Computed values

1. Ga₂AlB₃N₆ (Amm2), at p = 3 GPa: r2SCAN+D3(BJ) computed band gap 2.63 eV
2. Ag3In3Bi2 (Pm), at 1.5 GPa: PET-MAD-S 1.6 (machine-learned potential) (remark: doubtful: it relaxed to a cell whose proportions differ from the given one's by over 8%) atomic volume 23.8 Å3/atom
3. Al₆N₃P₂As (P3m1): MACE-MPA-0 (machine-learned potential) (remark: without LO-TO splitting) highest-frequency Γ mode without LO–TO splitting 703 1/cm
4. MgZnTe₂ (P3m1): hybrid DFT (HSE06) computed band gap 2.09 eV
5. La₃Pb (Pm3̄m): PBE+rVV10L (remark: doubtful) mean Fermi velocity ⟨v_F⟩ 3.045 10⁵ m/s
6. Fe₃Pd (P6̄m2): DFT-PBE atomic volume 13.0 Å3/atom [experiment: Fe3Pd (Pm-3m): volume 13.91 Å³/atom (diffraction)]
7. bromellite (beryllium monoxide), +3.6% biaxial strain parallel to (0001): DFT-PBE static dielectric constant κ 8.2 [experiment: unstrained BeO (P63mc): static permittivity 6.4 (298 K, at 10 GHz)]
8. CoAl2 (Cmmm): SevenNet-0 (machine-learned potential) (remark: doubtful: it relaxed to a cell whose proportions differ from the given one's by over 8%) atomic volume 12.8 Å3/atom
9. MgIn₃ (Pm3̄m): PBE+SOC average DOS within approximately ±0.2 eV of the Fermi level 0.388 states/eV per atom, mean Fermi velocity ⟨v_F⟩ 12.84 10⁵ m/s
10. M'-YTaO4 (P2/c): MACE-MPA-0 (machine-learned potential) atomic volume 12.7 Å3/atom [experiment: volume 12.25 Å³/atom (diffraction)]
11. GaScN₂ (P4/mmm): DFT-PBE atomic volume 10.8 Å3/atom
12. hafnium zirconate (P4̄m2), -0.75% biaxial strain parallel to (001): PET-OMat-S (machine-learned potential) wavenumber of the lowest-lying optical phonon at the Brillouin zone centre (negative if imaginary) 84.71 1/cm
13. SnZn₆O₇ (Imm2): DFT-PBE density 5.576 g/cm^3, mean nearest-neighbour distance 2.028 Å, unit-cell edge length a 3.308 Å, lattice constant b 23.82 Å, cell length c 4.708 Å, ⟨d_NN⟩ (Sn site, 4-fold coordination) 2.305 Å
14. rhombohedral potassium metaniobate, Cc input geometry: DFT (LDA) (remark: doubtful: it includes the strain energy of another functional's geometry) E_form -2.94 eV/atom [experiment: KNbO3 (orthorhombic perovskite, Amm2): formation enthalpy -1336 kJ/mol (powder, 298 K, oxide melt solution calorimetry with thermochemical cycle)]
15. W4S5Se3 (Cm), Cm order with 35% unlike pairs: DFT-PBE computed band gap 0.82 eV
16. SiGe₇ (P3m1): revTPSS (remark: doubtful: it includes the strain energy of another functional's geometry) E_form 0.02 eV/atom